[r²SCAN] Li11Sr2N5 (lithium strontium nitride) [Cmmm]: density = 2.22 g/cm3, E_hull (compound itself excluded from the hull) = 39 meV per atom, cohesive energy Ec = 2.97 eV/atom
[HSE06+D3] BaSiOTeSe [P212121]: volume = 25.2 Å3/atom
[r²SCAN] KCr(CO3)2 [R-3]: formation enthalpy = -1.87 eV/atom
[r²SCAN] CoMoN2 (cobalt molybdenum nitride) [P63/mmc]: density = 7.96 g/cm3, cohesive energy Ec = 5.34 eV/atom
[r²SCAN] MgCrV2O6 (magnesium chromium vanadium oxide) [R3]: maximum local moment m_max = 2.32 Bohr magnetons, magnetic polarization J = 0.00 T, energetic preference for ferromagnetism over the lowest-lying alternative ordering = -14.7 meV per magnetic atom
[r²SCAN] double perovskite Ba2ScSbO6: computed energy gap = 4.14 eV; vs lab value: band gap 4.2 eV (powder, diffuse reflectance)
[r²SCAN+rVV10] intermetallic CsPt [P63/mmc]: magnetization M = 0.00 μB/atom
[r²SCAN+rVV10] intermetallic La3HfBi5 [P63/mcm]: computed energy gap = 0.00 eV
[r²SCAN] GdPtP [P-6m2]: formation enthalpy = -1.48 eV/atom
[HSE] RbNa3GeO3 [P21]: computed Eg^dir = 2.82 eV
[r²SCAN+rVV10] BaTiSe2S [Cmc21]: formation enthalpy = -1.84 eV/atom
[r²SCAN+rVV10] LiMn4GaAs4 (lithium manganese gallium arsenide) [I-42m]: density = 4.85 g/cm3, E_hull (compound itself excluded from the hull) = 94 meV per atom, cohesive energy Ec = 3.49 eV/atom